## Re3Si2Te6 in No. 163
PBEsol results
formation energy from the elements: 0.32 eV atom⁻¹

## TiMoCN in R3m
PET-OMAD-S (machine-learned potential) results
remark: without LO-TO splitting
highest phonon wavenumber at q = 0 (without LO–TO splitting): 696 cm⁻¹

## LiRu2P (lithium ruthenium phosphide) in No. 63
PBEsol results
formation energy from the elements: -0.37 eV atom⁻¹

## tetragonal Cu3AsS4, at 3 GPa
revTPSS results
remark: doubtful: the gap is so narrow that the bands may be crossed or inverted
computed bandgap: 0.02 eV
experimental value: Cu3AsS4 (I-42m) at ambient pressure: band gap = 1.2 eV

## Ti3Ni4Ge4 in Immm, -0.5% biaxial strain in the (001) plane
PBEsol results
D(E) averaged from about 0.4 eV below to about 0.4 eV above EF: 0.599 states/eV per atom
total energy per atom referenced to zero strain: 1.002 meV/atom
mean in-plane stress (negative in compression): -1.701 GPa

## IrPdSi (iridium palladium silicide) in No. 129
r2SCAN results
D(E) averaged from about 0.2 eV below to about 0.2 eV above EF: 0.662 states/eV per atom

## Ba2IrCuGa4 intermetallic in No. 38
PET-MAD-S 1.6 (machine-learned potential) results
average volume per atom: 23.0 Å^3/atom

## Hg2Ga3AlIn2 in Immm
r2SCAN results
remark: doubtful: the k-mesh, or the interpolation on it, may be too coarse
a: 4.153 Å
cell length b: 4.476 Å
lattice constant c: 19.05 Å

## MnCoGe (manganese cobalt germanide) in No. 107
PBEsol results
net spin moment: 0.98 μB per atom
experimental value: MnCoGe (TiNiSi type, Pnma): saturation moment per atom = 1.38 μB

## ScVCr2O6 (scandium vanadium chromium oxide) in No. 146
HSE06 results
remark: not the ground state
net spin moment: 0.80 μB per atom

## PtCu3Al6 intermetallic in No. 156
PET-OMat-S (machine-learned potential) results
arithmetic mean of the Voigt and Reuss shear moduli: 51.82 GPa
Hill Young's modulus EH: 134.3 GPa
c11: 177.2 GPa
c12: 83.57 GPa
c13: 56.08 GPa
c33: 241.8 GPa

## RuNi3Co2 intermetallic in No. 156
PBEsol results
formation energy from the elements: 0.10 eV atom⁻¹

## CrIr2Te4 in C2/m
WC results
remark: doubtful: it includes the strain energy of another functional's geometry
formation energy from the elements: -0.17 eV atom⁻¹

## WMoS3Se, sheet, +2% uniaxial strain in its plane, at right angles to a shortest lattice vector, other dimensions held
GFN1-xTB (tight binding) results
computed bandgap: 1.50 eV

## BaAu2SiS3Se in No. 5, C2 site ordering, fraction of unlike pairs = 50%
PET-OMat-S (machine-learned potential) results
bulk elastic modulus: 27 GPa

## Si3C2Sn in No. 156
r2SCAN results
computed bandgap: 0.00 eV

## TiCo4Ge6 (titanium cobalt germanide) in No. 121
r2SCAN results
volumetric mass density: 7.571 g/cm3
mean distance to the closest neighbouring atom: 2.322 Å
a: 6.096 Å
lattice constant c: 8.491 Å
average distance from the Ti site to its 16 nearest neighbors: 3.018 Å

## bcc Pt
HSE06 results
computed bandgap: 0.00 eV
experimental value: Pt (Fm-3m): band gap = 0 eV (a metal, no gap)

## TiSi2O6 in C2
PBEsol results
computed bandgap: 4.35 eV

## MgC12 (magnesium carbide), 2D sheet
r²SCAN+rVV10 results
remark: doubtful: it includes the strain energy of another functional's geometry
formation energy from the elements: 0.10 eV atom⁻¹

## wurtzite MgTe, -1.5% [11-20] uniaxial strain
r²SCAN0 results
average volume per atom: 33.1 Å^3/atom
experimental value: unstrained MgTe (P63mc): volume = 32.42 Å³/atom (diffraction)

## Be2Si2BiAs3 in No. 5
r2SCAN results
onset of the high-absorption region (α ≥ 10/μm): 2.236 eV
reflectivity at 589 nm: 38.76 %
real part of the complex refractive index at 589 nm: 4.280
optical constant k at λ = 589 nm: 0.272
real part of the complex refractive index at 193 nm: 1.419
optical constant k at λ = 193 nm: 2.680

## Cs2WBr6 in Fm-3m
r2SCAN results
D(E) averaged from about 0.2 eV below to about 0.2 eV above EF: 1.374 states/eV per atom
arithmetic mean of the Voigt and Reuss shear moduli: 6.45 GPa
Hill Young's modulus EH: 16.48 GPa
c11: 18.21 GPa
c12: 9.41 GPa
c44: 8.33 GPa

## Rb2TeAt6 in No. 87
r²SCAN+rVV10 results
remark: doubtful: it includes the strain energy of another functional's geometry
formation energy from the elements: -0.98 eV atom⁻¹